Simulation summary

formula & symmetry & system & functional & remark & result & expt. \\
\hline
ordered Sn$_{1.5}$Si$_{2.5}$GeC$_3$ & #1 & Sb-on-Si substitution (site 5 of 5), 1 in every 10 substituted & r2SCAN+SOC & doubtful: the cells may differ in a second way, such as a distortion that only some of them made, so their differences needn't come from the stated change & N(E) within ~0.4 eV of E$_F$ 0.135 states/eV per atom & - \\
ordered PtGe$_{0.5}$Sn$_{0.5}$ & #59 & - & DFT-PBEsol & - & N(E) within ~0.2 eV of E$_F$ 0.364 states/eV per atom; Hill shear modulus 49.17 GPa; Young's modulus (Voigt–Reuss–Hill average) 133.5 GPa; Poisson's ratio from the Hill-averaged bulk and shear moduli 0.358; polycrystalline longitudinal sound velocity 4.118 km/s; transverse sound velocity v$_t$ of the polycrystalline aggregate 1.938 km/s & - \\
BaMg$_4$Ge$_3$ & #123 & neutral vacancy on the Mg sublattice, calculated in a cell of 32 atoms & DFT-r2SCAN & - & N(E) within ~0.4 eV of E$_F$ 0.217 states/eV per atom & - \\
ScFe$_6$Ge$_4$ & #166 & (0001) face, film thickness 13.1 Å & DFT-r2SCAN & not the ground state & theoretical band gap 0.00 eV & - \\
Ir$_2$Pd$_3$ & #166 & - & DFT-PBEsol & - & N(E) within ~0.4 eV of E$_F$ 1.246 states/eV per atom & - \\
HgZn$_5$Se$_3$Te$_3$ & #156 & neutral vacancy on the Se sublattice (site 3 of 3), calculated in a cell of 36 atoms & DFT-HSE06 & - & theoretical largest energy gap near the Fermi level 1.014 eV; theoretical energy gap between occupied and unoccupied states 1.014 eV & - \\
Nb5Al3 & - & (101) film, about 11 Å thick, with Zr for the outermost Nb & DFT-PBEsol & - & N(E) within ~0.2 eV of E$_F$ 0.900 states/eV per atom & - \\
dinickel silicide (Ni$_2$Si) & #189 & (10$\bar{1}$0) face, film thickness 22.1 Å & DFT-HSE06 & - & theoretical band gap 0.00 eV & bulk Ni2Si (Pnma): band gap 0 eV (metallic, no gap) \\
Co$_3$AuSb$_{12}$ & #148 & neutral vacancy on the Sb sublattice (next to 2 Co), calculated in a cell of 32 atoms & DFT-PBEsol & - & N(E) within ~0.4 eV of E$_F$ 0.376 states/eV per atom & - \\
Au4In & I4/m & - & DFT-PBEsol & - & lowest q = 0 optical phonon frequency ν$_{opt}$ (minus sign if imaginary) 58.33 cm^-1 & - \\
BaPd$_4$B & #62 & (001) face, film thickness 11.9 Å & DFT-HSE06 & - & workfunction 2.84 eV & - \\
Rh$_7$Pt$_5$ & #12 & - & r2SCAN+rVV10 & - & N(E) within ~0.4 eV of E$_F$ 1.514 states/eV per atom & - \\
ordered PtSe$_{1.5}$Te$_{0.5}$ & #10 & two-dimensional (2D) nanosheet, 1 monolayer & DFT (LDA) & - & IP 5.41 eV & - \\
Y$_2$CuO$_4$ & #64 & (110) face, film thickness 7.4 Å & DFT-r2SCAN & - & surface energy 1.72 J/m² & - \\
TiRhPtCu & P-1 & - & HISS+SOC & - & theoretical band gap 0.00 eV & - \\
K$_2$TlInO$_4$ & #10 & Ga-on-Tl substitution, 1 in every 6 substituted & DFT-r2SCAN & - & substitutional energy -2.53 eV & - \\
AlB$_2$P$_2$As & #5 & - & PET-MAD-S 1.6 (machine-learned potential) & - & formation energy from the elements -0.26 eV per atom & - \\
body-centered cubic vanadium metal & - & - & DFT-PBEsol & - & volume 13.0 Å^3/atom & volume 13.83 Å³/atom (298 K, diffraction) \\
Cu$_2$Au$_2$InSb & #44 & - & DFT-r2SCAN & doubtful: the cell and its end members may not have kept one structure & ΔE$_{mix}$ vs. F$\bar{4}$3m Cu$_4$InSb and F$\bar{4}$3m Au$_4$InSb -28.85 meV/atom & - \\
L10 NiFe & P4/mmm & V substituting for Fe, 1 in 16 & DFT-PBEsol & doubtful & substitutional energy -0.54 eV & - \\
Cu$_2$CdSiS$_2$Te$_2$ & #42 & - & DFT-HSE06 & - & volume 23.6 Å^3/atom & - \\
Pb$_3$S$_2$Te & #15 & (010) face, film thickness 13.0 Å & DFT-PBEsol & - & surface energy 0.31 J/m² & - \\
D019 WIr$_3$ & #194 & Au-on-Ir substitution, 1 in every 18 substituted & DFT-PBEsol & - & substitutional energy 1.78 eV & - \\
Sn2S3Se & C2/m & sheet, 1 layer & rev-vdW-DF2 & - & cleavage energy 0.28 J/m² & - \\